| Compound | Symmetry | Case | Functional | Remark | Average volume per atom [A^3/atom] | experiment |
|---|---|---|---|---|---|---|
| NiCu3 | No. 25 | - | r2SCAN | - | 11.1 | - |
| silver aluminum diselenide (AgAlSe2) | No. 115 | - | PBEsol | - | 24.1 | AgAlSe2 (I-42d): volume = 23.83 Å³/atom (diffraction) |
| NbO-type tungsten mononitride | - | biaxial ε∥ = -1%, (001) plane | PBEsol | - | 11.2 | unstrained WN (P-6m2): volume = 10.23 Å³/atom (diffraction) |
| TlNbO3 | P4mm | - | MACE-MPA-0 (machine-learned potential) | doubtful: it relaxed to a cell whose proportions differ from the given one's by over 8% | 16.4 | - |
| LaAgZnAl2 | I-4m2 | - | SOGGA | - | 20.1 | - |
| GeCu2O4 | No. 15 | uniaxial [100] strain of +2.4% | PBEsol | - | 10.9 | - |
| TaNa3Se2S2 | No. 42 | - | HISS | - | 30.2 | - |
| PoAlGaS4 | No. 82 | - | PET-MAD-S 1.6 (machine-learned potential) | - | 24.5 | - |
| Hf5Ta2 | No. 139 | - | HSE06 | - | 21.6 | - |
| carbon oxysulfide (COS) | No. 160 | 1.5 GPa | MACE-MPA-0+D3(BJ) (machine-learned potential) | - | 20.3 | - |
| elemental silicon (Si) | No. 11 | 8 GPa | rVV10 | - | 19.5 | Si (Fd-3m) at ambient pressure: volume = 20.02 Å³/atom (diffraction) |
| Al3Ni6TiTa2 | No. 71 | - | MACE-MPA-0 (machine-learned potential) | - | 13.1 | - |
| AlLa3 | No. 221 | - | r2SCAN | - | 31.0 | - |
| CdNaPSe4 | No. 82 | - | r2SCAN | - | 30.6 | - |
| Sn4Se3Te | R-3m | - | PET-OMat-S (machine-learned potential) | - | 29.0 | - |
| TiW2Ta2 | No. 12 | - | r2SCAN | - | 16.8 | - |
| SrMg2O3 | Immm | - | PBEsol | - | 12.1 | - |
| A15 Mo3Ge | - | - | r2SCAN | - | 15.0 | - |
| RuRbO3 | No. 166 | - | MACE-MPA-0 (machine-learned potential) | - | 16.1 | - |
| Ga3PSb2 | No. 119 | 1 GPa | PET-OMat-S (machine-learned potential) | - | 26.3 | - |
| trinickel silicide (Ni3Si) | No. 139 | - | MACE-MPA-0 (machine-learned potential) | - | 10.7 | - |
| ordered HgSe0.8Te0.2 | No. 160 | uniaxial [0001] strain of -1.2% | Stillinger-Weber (force field) | - | 29.1 | - |
| Zn2CdMg3Se6 | No. 156 | - | PET-MAD-S 1.6+D3(BJ) (machine-learned potential) | - | 25.1 | - |
| Pt5CdAs | No. 123 | - | HSE12 | - | 16.2 | - |